First-principles data

Compound & Space group & System & experiment & Method & Remark & Result \\
\hline
AlZn$_{2}$MgCa & I-4m2, no. 119 & - & - & DFT-LDA & doubtful: it includes the strain energy of another functional's geometry & ΔH$_{f}$ -0.23 eV atom⁻¹ \\
In$_{2}$KCsO$_{2}$ & Cm, no. 8 & - & - & HSE & - & mean atomic volume 26.2 Å^3/atom \\
SiO$_{2}$ & C2, no. 5 & -2.4% equibiaxial strain in (010), other strain components zero & unstrained SiO2 (P42/mnm): highest zone-centre phonon = 966.2 cm⁻¹ (Raman) & GGA-PBEsol & without LO-TO splitting & top zone-centre optical mode 1198 cm⁻¹ \\
n = 3 Ruddlesden–Popper Ti$_{3}$Sr$_{4}$O$_{10}$ & - & -0.5% biaxial strain parallel to (001) & - & GGA-PBEsol & without LO-TO splitting & top zone-centre optical mode 724 cm⁻¹ \\